At the WC level, MoCr2C (Cmcm) shows a near-Fermi-level density of states (DOS, window half-width ≈ 0.2 eV) of 0.737 states/eV per atom.
At the SCAN level, PtPdSi2 (P21/m) (-3% biaxial strain in the (100) plane) shows a near-Fermi-level density of states (DOS, window half-width ≈ 0.2 eV) of 0.243 states/eV per atom.
According to r2SCAN+SOC, the tantalum molybdenum boride TaMo2B2 (P4/mbm, tetragonal) ((001) biaxial strain, ε∥ = +2.4%, ε⊥ = 0) has a near-Fermi-level density of states (DOS, window half-width ≈ 0.2 eV) of 0.497 states/eV per atom, a strain energy Es of 29.07 meV/atom and a mean in-plane stress (negative in compression) of 15.53 GPa.
According to WC, the Ba-Pd compound Ba4Pd (Pm-3m, cubic) has a near-Fermi-level density of states (DOS, window half-width ≈ 0.2 eV) of 0.860 states/eV per atom.
According to r2SCAN, the magnesium zinc platinum silicide MgZnPt3Si (R3m, rhombohedral) (remark: doubtful) has a near-Fermi-level density of states (DOS, window half-width ≈ 0.2 eV) of 0.174 states/eV per atom.
According to vdW-DF3-opt1, the lanthanum copper gold germanide LaCuAuGe2 (I-4m2, tetragonal) has a near-Fermi-level density of states (DOS, window half-width ≈ 0.2 eV) of 0.269 states/eV per atom.
At the PBEsol level, the magnesium beryllium zinc telluride Mg2Be2ZnTe5 (R3m, rhombohedral) shows a near-Fermi-level density of states (DOS, window half-width ≈ 0.2 eV) of 0.253 states/eV per atom.
According to PBEsol, Sc2Hf2CoIrCu2 (P-4m2) (+3% biaxial strain in the (100) plane) has a near-Fermi-level density of states (DOS, window half-width ≈ 0.2 eV) of 0.760 states/eV per atom, a strain energy Es of 18.41 meV/atom and a mean in-plane stress (negative in compression) of 5.816 GPa.
Experimentally, CaCo2As2 (I4/mmm) has an ordered moment of 0.37 μB (for Co, 10 K, saturation magnetisation). At the HSE06 level, the calcium cobalt arsenide CaCo2As2 (I4/mmm, tetragonal) shows a near-Fermi-level density of states (DOS, window half-width ≈ 0.2 eV) of 0.286 states/eV per atom, an electron spin polarization in an energy window around EF of 7.63 % and a largest local magnetic moment (spin contribution) of 1.029 μB.
According to MS1, Ti2Nb2CN (P3m1) has a near-Fermi-level density of states (DOS, window half-width ≈ 0.2 eV) of 0.648 states/eV per atom.
According to optB88-vdW, the Ta-Au compound Ta4Au (Fmmm, orthorhombic) (-0.8% isotropic strain within the (001) plane) has a near-Fermi-level density of states (DOS, window half-width ≈ 0.2 eV) of 0.989 states/eV per atom.
According to LDA, the Mn-Mo compound MnMo7 (P4/mmm, tetragonal) ((100) biaxial strain, ε∥ = +1.6%, ε⊥ = 0) has a near-Fermi-level density of states (DOS, window half-width ≈ 0.2 eV) of 0.927 states/eV per atom, an electron spin polarization in an energy window around EF of 22.95 % and a largest local magnetic moment (spin contribution) of 0.976 μB.
At the r2SCAN level, the La-Pt-In compound LaPt4In (Cmmm, orthorhombic) shows a near-Fermi-level density of states (DOS, window half-width ≈ 0.2 eV) of 0.376 states/eV per atom.
According to HSE06, Fe3As (Pm-3n) has a near-Fermi-level density of states (DOS, window half-width ≈ 0.2 eV) of 0.250 states/eV per atom, an electron spin polarization in an energy window around EF of -39.50 % and a largest local magnetic moment (spin contribution) of 3.063 μB.
According to PBEsol, the gadolinium manganese ruthenium germanide GdMnRuGe2 (I-4m2, tetragonal) (+1% isotropic strain within the (001) plane) has a near-Fermi-level density of states (DOS, window half-width ≈ 0.2 eV) of 0.363 states/eV per atom, an electron spin polarization in an energy window around EF of -30.78 %, a largest local magnetic moment (spin contribution) of 6.823 μB, a strain energy Es of 2.060 meV/atom and a mean in-plane stress (negative in compression) of 2.075 GPa.
According to r2SCAN, the Ti-Fe-In compound TiFe4In (F-43m, cubic) (+1.6% isotropic strain within the (111) plane) (remark: doubtful) has a near-Fermi-level density of states (DOS, window half-width ≈ 0.2 eV) of 0.897 states/eV per atom, an electron spin polarization in an energy window around EF of -39.78 %, a largest local magnetic moment (spin contribution) of 2.568 μB, an orbital moment of the most magnetic element of 0.043 μB, a strain energy Es of 6.293 meV/atom and a mean in-plane stress (negative in compression) of 4.035 GPa.
At the PBEsol level, Ti4Cu3 (I4/mmm) shows a near-Fermi-level density of states (DOS, window half-width ≈ 0.2 eV) of 0.617 states/eV per atom.
According to optPBE-vdW, the Sc-Hg-In compound ScHgIn2 (P4/mmm, tetragonal) has a near-Fermi-level density of states (DOS, window half-width ≈ 0.2 eV) of 0.418 states/eV per atom and a mean Fermi speed of 7.151 10⁵ m/s.
At the r2SCAN level, Cu2HgPbSe2Te2 (C2, monoclinic) (uniaxial [001] strain of -1%) shows a near-Fermi-level density of states (DOS, window half-width ≈ 0.2 eV) of 0.245 states/eV per atom, a strain energy Es of 0.276 meV/atom and a uniaxial stress σ (positive in tension) of -0.294 GPa.
According to PBEsol, the Au-Cu-In compound Au2CuIn (P4/mmm, tetragonal) has a near-Fermi-level density of states (DOS, window half-width ≈ 0.2 eV) of 0.291 states/eV per atom and a mean Fermi speed of 11.63 10⁵ m/s.
According to LDA, the calcium ruthenium carbide CaRuC (P4/nmm, tetragonal) (at the lattice parameters of CaFeC) has a near-Fermi-level density of states (DOS, window half-width ≈ 0.2 eV) of 0.657 states/eV per atom.
According to PBEsol, Au5Ag4Sn (P3m1) has a near-Fermi-level density of states (DOS, window half-width ≈ 0.2 eV) of 0.280 states/eV per atom.
According to PBEsol, the lutetium scandium silicide LuScSi2 (Amm2, orthorhombic) has a near-Fermi-level density of states (DOS, window half-width ≈ 0.2 eV) of 0.494 states/eV per atom, a mean Fermi speed of 4.599 10⁵ m/s, a G_Hill of 72.12 GPa, an E_Hill of 176.2 GPa, a νH of 0.222 and a polycrystalline longitudinal sound velocity of 5.707 km s⁻¹.
At the PBEsol level, the Co-Fe-Ni compound Co2Fe2Ni3 (Cm, monoclinic) shows a near-Fermi-level density of states (DOS, window half-width ≈ 0.2 eV) of 1.032 states/eV per atom, an electron spin polarization in an energy window around EF of -66.70 % and a largest local magnetic moment (spin contribution) of 2.613 μB.
According to HSE06, the chromium tantalum tungsten nitride Cr2TaWN4 (P3m1, trigonal) (remark: doubtful: the average over energy may be far from the value at the Fermi level itself, and can even change the other way) has a near-Fermi-level density of states (DOS, window half-width ≈ 0.2 eV) of 0.226 states/eV per atom.
At the HSE06 level, the silver aluminum selenide AgAlSe2 (R3m, rhombohedral) shows a near-Fermi-level density of states (DOS, window half-width ≈ 0.2 eV) of 0.042 states/eV per atom.
At the SCAN level, the Hf-Pd-Fe-Ga compound HfPdFeGa (F-43m, cubic) (remark: not the ground state) shows a near-Fermi-level density of states (DOS, window half-width ≈ 0.2 eV) of 0.464 states/eV per atom, a mean Fermi speed of 4.156 10⁵ m/s, an electron spin polarization in an energy window around EF of 13.44 % and a largest local magnetic moment (spin contribution) of 1.453 μB.
According to PBEsol, InB4N2As3 (R3m, rhombohedral) has a near-Fermi-level density of states (DOS, window half-width ≈ 0.2 eV) of 0.115 states/eV per atom.
According to PBEsol, Hg2CdSn2S5 (R3m) has a near-Fermi-level density of states (DOS, window half-width ≈ 0.2 eV) of 0.190 states/eV per atom.
According to rev-vdW-DF2, EuOBr (P4/nmm, tetragonal) (uniaxial [001] strain of +0.8%) has a near-Fermi-level density of states (DOS, window half-width ≈ 0.2 eV) of 1.822 states/eV per atom, an electron spin polarization in an energy window around EF of 100 %, a largest local magnetic moment (spin contribution) of 6.088 μB, a strain energy Es of -0.065 meV/atom and a uniaxial stress σ (positive in tension) of 0.072 GPa.
At the PBEsol level, the Ta-Mo-Co-Pt compound TaMoCo5Pt (P4/mmm, tetragonal) shows a near-Fermi-level density of states (DOS, window half-width ≈ 0.2 eV) of 0.735 states/eV per atom, an electron spin polarization in an energy window around EF of -14.34 %, a G_Hill of 150.3 GPa, an E_Hill of 382.3 GPa, a second-order elastic constant C11 of 433.6 GPa and a second-order elastic constant C12 of 209.5 GPa.
As measured, unstrained Fe2AlB2 (Cmmm) has an ordered moment of 1.22 μB (for Fe, 5 K, SQUID saturation magnetization per Fe atom). According to r2SCAN, Fe2AlB2 (Cmmm) (+1.8% shear strain between [100] and [001]) has a near-Fermi-level density of states (DOS, window half-width ≈ 0.2 eV) of 0.141 states/eV per atom, an electron spin polarization in an energy window around EF of 64.31 % and a largest local magnetic moment (spin contribution) of 1.602 μB.